Calculated properties

We ran HSE06 hybrid DFT on Na3CoC3O3 (P-62m) and found that its calculated bandgap energy is 1.46 eV.
When Ca2ThHfAs4 (P2/m) is calculated with HSE06 hybrid DFT, the calculated bandgap energy is 0.00 eV.
We ran HSE06 hybrid DFT on NaAu(SO4)2 (P21/c) and found that its calculated bandgap energy is 3.52 eV.
When Rb2CdZnP2 (Pmm2) is calculated with r2SCAN meta-GGA, the calculated bandgap energy is 0.70 eV.
We ran optB86b-vdW on Sr2BN2Br (R-3m) and found that its calculated bandgap energy is 2.42 eV.
When cubic TlCdF3 is calculated with HSE06 hybrid DFT, the calculated bandgap energy is 5.45 eV.
We ran r2SCAN meta-GGA on SrAuBi (P63mc) and found that its calculated bandgap energy is 0.00 eV.
We ran HSE06 hybrid DFT on NaSb(PO4)2 (C2/m) and found that its calculated bandgap energy is 4.55 eV.
We ran r2SCAN+rVV10 on Sillén-type BaBiO2Br (Cmcm) and found that its calculated bandgap energy is 3.60 eV.
We ran DFT (PBE) on LaRuSi (I41md) and found that its calculated bandgap energy is 0.00 eV.
We ran HSE06 hybrid DFT on K2BeZnP2 (Pmmn) and found that its calculated bandgap energy is 1.63 eV.
We ran HSE06 hybrid DFT on Zn2NCl (I-42d) and found that its calculated bandgap energy is 3.17 eV. When Zn2NCl (Pna21) is measured, the band gap is 3.21 eV.